First-principles data

We ran PET-OMat-S (machine-learned potential) on CdPbS2 (#8) and found that its volume is 23.9 Å³/atom.
When alpha-Ti (P63/mmc) (+1% uniaxial strain along [1-100]) is calculated with r²SCAN, the density of states within about 0.2 eV of the Fermi level is 0.913 states/eV per atom, the energy relative to the unstrained cell is 0.754 meV/atom and the uniaxial stress, positive in tension is 1.414 GPa.
We ran r²SCAN on Fe2SiP (Pmc21) (spins ferromagnetic) and found that its calculated band gap is 0.00 eV.
When RuMo (#123) (on the lattice of NbRu) is calculated with LDA, the density of states within about 0.2 eV of the Fermi level is 1.554 states/eV per atom and the mean Fermi velocity is 4.058 10⁵ m/s.
We ran MACE-MPA-0 (machine-learned potential) on Sn2GeSiO8 (#35) and found that its lowest optical phonon at the zone centre (negative if imaginary) is 145.0 cm⁻¹.
We ran PBE on WRuO4 (Cmmm) (+2.4% biaxial strain in the (001) plane, other dimensions held) and found that its mean distance to the nearest neighbour is 2.007 Å, its shortest distance from Ru to its first shell of neighbours is 2.076 Å and its longest distance from Ru to its first shell of neighbours is 2.087 Å.
When SnO2 (#180) is calculated with LDA (remark: doubtful: it includes the strain energy of another functional's geometry), the energy relative to the rutile structure is 659.6 meV/atom.
We ran PBE0 on α-Bi2SeO5 (#39) (+0.8% biaxial strain in the (001) plane) (remark: doubtful: the step to a band edge, which was taken from another method's bands, may not hold here) and found that its calculated band gap is 4.69 eV.
We ran PBE on rock-salt NaBr (#225) and found that its volume is 27.5 Å³/atom. As measured, it has a volume of 26.65 Å³/atom (305 K, diffraction).
When ZnK4P2 (#166) (-0.5% biaxial strain in the (0001) plane) is calculated with PBEsol (remark: doubtful), the static permittivity is 8.4.
When SrHF (#216) (+0.75% biaxial strain in the (001) plane) is calculated with HSE06@PBE, the calculated band gap is 5.83 eV.
When GaSBr (#59) (on the lattice of CrSBr) is calculated with rev-vdW-DF2, the calculated band gap is 1.03 eV.
We ran PBE+D3(BJ) on W4Se5Te3 (#8) and found that its energy of formation is -0.36 eV/atom.
We ran HSEsol on ZnMgO2 (#59) and found that its calculated band gap is 3.80 eV. When Mg0.5Zn0.5O (alloy) is measured, the band gap is 4.5 eV (film, metastable solid solution).
We ran GFN1-xTB (tight binding) on wurtzite GaN (P63mc) (+1.5% uniaxial strain along [11-20]) and found that its volume is 13.1 Å³/atom. When unstrained GaN (P63mc) is measured, the volume is 11.52 Å³/atom (diffraction).
When SnTiPb2O6 (#99) (+1% uniaxial strain along [110]) is calculated with LDA (remark: doubtful: it relaxed to a cell whose proportions differ from the given one's by over 8%), the volume is 12.7 Å³/atom.